DFT results

revPBE gives a (001) film of NiSi (about 8 Å thick, with Ge for the outermost Si) (remark: doubtful) a density of states within about 0.2 eV of the Fermi level of 0.396 states/eV per atom.

DFT (PBEsol) predicts that the (11-20) surface of millerite (NiS) (space group R3m) (14.1 Å film) has a density of states within about 0.2 eV of the Fermi level of 0.421 states/eV per atom.

DFT (PBE) gives the (001) surface of FeB-type TiSi (space group Pnma) (7.4 Å film) a density of states within about 0.2 eV of the Fermi level of 1.007 states/eV per atom.

optB86b-vdW gives FeAl (space group Pm-3m) a density of states within about 0.2 eV of the Fermi level of 1.128 states/eV per atom, a mean Fermi velocity of 3.055 10⁵ m/s, a spin polarisation near the Fermi level of -73.72 % and a largest spin moment on one atom of 0.739 μB. When FeAl (Pm-3m) is measured, the ordered moment is 0 μB (for Fe).

DFT-LDA predicts that a free-standing 2D crystal of trigonal TiSSe (space group P3m1) (3L) has a density of states within about 0.2 eV of the Fermi level of 0.255 states/eV per atom.

DFT (PBE) gives a film, in (101) orientation, of Al2Cu (about 10 Å thick, with iridium in place of the outermost copper) (remark: doubtful) a density of states within about 0.2 eV of the Fermi level of 0.360 states/eV per atom.

vdW-DF-C09 gives cubic MnCo3 (space group Pm-3m) (remark: doubtful) a density of states within about 0.2 eV of the Fermi level of 1.922 states/eV per atom and a mean Fermi velocity of 2.192 10⁵ m/s.

DFT (PBE) predicts that the (110) facet of α-LaC2 (film thickness 13.8 Å) has a density of states within about 0.2 eV of the Fermi level of 0.315 states/eV per atom.